With DFT (r2SCAN), we obtain for the (0 0 1) facet of tetragonal YCo2B2 [I4/mmm] (without spin polarization) a work function of 2.17 eV.

Calculations on monoclinic Sc2Mo2C3 [C2/m] with DFT (r2SCAN) yield a bulk modulus of 168 GPa.

Calculations on Ag_i in rhombohedral ordered In1.5Ga0.5O3 [R-3] with r2SCAN, against HSE06's band edges yield a defect's deepest level, from the nearer band edge of 0.93 eV.

Calculations on tetragonal Sr2TcO4 [I4/mmm] with r2SCAN+rVV10 yield a bulk modulus of 146 GPa.

With DFT (r2SCAN), we obtain for tetragonal Cu16Zn8Sn7ReS32 [I-4] a formation energy of -0.55 eV/atom.

With hybrid DFT (HSE06), we obtain for BaMn2O3 [Immm] a formation energy of -2.17 eV/atom.

With r2SCANh, we obtain for monoclinic Rb4BiIn(IO3)10 [C2] a magnetic moment of 0.00 μB/atom.

With DFT (r2SCAN), we obtain for the (10-10) facet of hexagonal Lu3Tl [P63/mmc] (remark: on (10−10), next to Lu) a barrier to splitting adsorbed H2 in r2SCAN of 0.08 eV, an energy of H2's fragments side by side in r2SCAN of -1.40 eV and a transition-state energy for splitting H2 in r2SCAN of -0.08 eV.

With r2SCAN+rVV10, we obtain for Pb2CdBr6 [P-3] a bulk modulus of 14 GPa.

With DFT (r2SCAN), we obtain for tetragonal Sc4Si2N [I4/mmm] a bulk modulus of 108 GPa.

Calculations on N_i in orthorhombic Ni4B3 [Pnma] with DFT (r2SCAN) yield a binding energy of one added N atom of -2.34 eV, a volume that one added N atom takes up of 9.6 Å³ and a change of the cell's net moment with one N atom added of 0.00 μB.

With DFT (r2SCAN), we obtain for BiMg2O4 [C2/m] a magnetic moment of 0.00 μB/atom.

Calculations on the (0 0 1) facet of orthorhombic ZrMnSi2 [Immm] with DFT (r2SCAN) yield a surface energy of 1.98 J/m2.

Calculations on the (100) surface of Sr2Ni9Ge [Cmmm] with DFT (r2SCAN) yield a work function of 3.46 eV.

Calculations on SrMg2Sb2 [P-3m1] with DFT (r2SCAN) yield a formation energy of -0.94 eV/atom.

Calculations on the (0 1 1) facet of triclinic LiCu15Cd8Si8Se24S8 [P1] with DFT (r2SCAN) yield a surface energy of 0.45 J/m2.

When CoSi (P213) is measured, the work function is 4.87 eV (polycrystal). Calculations on the (1 1 0) facet of B20 CoSi [P213] (without spin polarization) with DFT (r2SCAN) yield a work function of 5.07 eV.

Calculations on hexagonal Zr4AlN2 [P63/mmc] with revTPSS yield a formation energy of -1.22 eV/atom.

Calculations on monoclinic Cs2SiB4O9 [C2] with hybrid DFT (HSE06) yield a calculated band gap of 6.44 eV.

Calculations on triclinic Hf2ON2 [P1] with hybrid DFT (HSE06) yield a calculated least direct gap of 3.27 eV and a calculated band gap with spin-orbit coupling of 3.05 eV.

Calculations on the (0001) surface of Pd2Se3 [R-3m] with r2SCAN+rVV10 yield a work function of 5.46 eV.

With r2SCAN+U, we obtain for rhombohedral CrMoF6 [R-3] a density of 4.23 g/cm³ and an energy above competing phases of -6 meV/atom.

Calculations on Sb_Sn in monoclinic BeSnAsP [Cc] with the study of a defect (r2SCAN, against HSE06's band edges) yield a defect's formation energy in mid-gap, under the growth that favours it of 1.16 eV.

Calculations on rhombohedral HgCd2O3 [R-3m] with DD-RSH-CAM with spin-orbit coupling yield a calculated band gap of 2.02 eV.

Calculations on CuMnO2 [C2/m] with r2SCAN+rVV10 yield a magnetic moment of 0.00 μB/atom.

With DFT (r2SCAN), we obtain for the (3 3 1) facet of cubic Ta3Cr3N [Fd-3m] a surface energy of 2.86 J/m2.

In the lab, NaLiGe4O9 (Pca21) shows a volume of 11.57 Å³/atom (diffraction). With hybrid DFT (HSE06), we obtain for orthorhombic NaLiGe4O9 [Pca21] a volume of 11.7 Å³/atom.

Calculations on Co_i in orthorhombic TaNb2B4 [Immm] with DFT (PBEsol) yield a binding energy of one added Co atom of -5.70 eV, a volume that one added Co atom takes up of 18.7 Å³ and a change of the cell's net moment with one Co atom added of 0.00 μB.

With DFT (r2SCAN), we obtain for the (1-10) surface of Ge3Si13 [P1] (remark: may be polar) a surface energy of 1.57 J/m2.

Calculations on cubic La4Re6O19 [I23] with DFT (r2SCAN) yield a volume of 12.8 Å³/atom.

Calculations on the (101) surface of Zr4BN2 [C2/m] with DFT (r2SCAN) yield a work function of 3.40 eV.

As measured, Ca3WO6 (P21/c) has a volume of 12.91 Å³/atom (diffraction). Calculations on double perovskite Ca3WO6 with HSEsol yield a volume of 12.5 Å³/atom.